DFT-PBEsol gives trigonal Ru3Co2Ni in P3m1 a bulk modulus B of 276 GPa.
DFT (LDA) gives a neutral platinum interstitial (Pt_{i}) in tetragonal Sr2Ir3PtGa4 in P-4m2 (30-atom cell, chemical potentials of the pure elements) (remark: doubtful: it includes the strain energy of another functional's geometry) an E_f of 1.05 eV.
mBEEF predicts that a sheet of Zr2S3Se in Pmn21 (2 layers) (remark: doubtful) has an E_vac − E_CBM of 5.45 eV.
hybrid DFT (HSE06) predicts that the (11-20) surface plane of rhombohedral SrPdF6 in R-3m (7.3 Å thick film) has a calculated bandgap energy of 4.49 eV.
DFT (r2SCAN) gives a neutral La vacancy in La2PtPd5 in Pbam (32-atom cell, from the pure elements) an E_f of 5.21 eV.
PET-OMAD-S (machine-learned potential) gives hexagonal Mg3Zr4 in P63/m a mean atomic volume of 21.9 Å³/atom.
DFT-PBEsol predicts that Ta substituting for Nb in Sr3Nb4O12 in Im-3 (1 in 8) has a substitution energy of -0.48 eV.
DFT (r2SCAN) gives H substituting for O (site 3 of 9) in Cu3Mo2O9 in P-1 (1 in 18) (remark: doubtful) a net μ_spin per cell of 5 μB.
HISS predicts that the (11-20) surface plane of trigonal ZrPd2O6 in P-31m (5.1 Å thick film) has a valence band maximum below the vacuum level of 8.56 eV.
DFT (r2SCAN) predicts that the (101) surface of Pt4Sn in I4/m (10.2 Å film) has a work function Φ of 4.96 eV.
DFT (LDA) predicts that the (110) surface of Mg3Au2Zn2 in Cmmm (11.9 Å film) has a calculated bandgap energy of 0.00 eV.
DFT (r2SCAN) gives monoclinic La2Ir2ZnPd in C2/m a bulk modulus B of 131 GPa.
TM gives a substitutional copper impurity at the arsenic site (CuAs) (8-fold site) in monoclinic niobium diarsenide in C2/m (1 of 24 replaced) (remark: doubtful: it includes the strain energy of another functional's geometry) a substitution energy of 2.81 eV.
DFT-PBEsol gives cubic Ca3ZnN in Pm-3m a VRH Poisson's ratio of 0.219, a longitudinal wave velocity of the polycrystalline aggregate of 5.758 km/s, a polycrystalline transverse sound velocity of 3.453 km/s and a θD from elastic constants of 403.1 K.
SOGGA gives the (001) surface plane of monoclinic Ti5O2 in C2/c (13.4 Å thick film) (remark: doubtful: it includes the strain energy of another functional's geometry) a surface energy per unit area of 2.34 J/m^2.
DFT-PBEsol predicts that the (010) surface plane of laurionite-type SrHOI (8.4 Å thick film) has a valence band maximum below the vacuum level of 5.27 eV.
DFT (r2SCAN) gives the (100) surface plane of tetragonal Li2SrSnSe4 in I-42m (3.5 Å thick film) an E_vac − E_CBM of 3.84 eV.
TM gives tetragonal KRb2MoSe4 in I-42m (remark: doubtful: it includes the strain energy of another functional's geometry) an energy of mixing ΔE_mix (reference states: K3MoSe4 and Rb3MoSe4, both in space group I-43m) of 0.467 meV atom⁻¹.
optB88-vdW predicts that a substitutional iridium impurity at the platinum site (Ir_{Pt}) (next to 8 Pt and 4 V) in tetragonal V2Pt3 in I4/mmm (1 of 15 replaced) (remark: doubtful: it includes the strain energy of another functional's geometry) has a substitution energy of 0.21 eV.
DFT (r2SCAN) predicts that a neutral zinc vacancy (VZn) (site 2 of 4) in trigonal MgCdZn4S6 in P3m1 (36-atom cell, chemical potentials of the pure elements) has an E_f of 4.71 eV.
DFT (LDA) gives Sn substituting for Nb in Li3NbO4 in I-43m (1 in 4) (remark: doubtful: it includes the strain energy of another functional's geometry) a substitution energy of 6.90 eV.
Experiment gives WS2 (R3m) a volume of 17.74 Å³/atom (diffraction). PET-MAD-S 1.6+D3(BJ) (machine-learned potential) gives 3R-WS2 in R3m a mean atomic volume of 17.9 Å³/atom.
SevenNet-0 (machine-learned potential) gives the (110) surface of CrFeSi in F-43m (9.4 Å film) a surface energy per unit area of 1.82 J/m^2.
DFT (r2SCAN) predicts that Al16P10SiAs5 in P1 (close pair) (remark: doubtful) has a pair association energy (negative favors association) of -0.539 eV.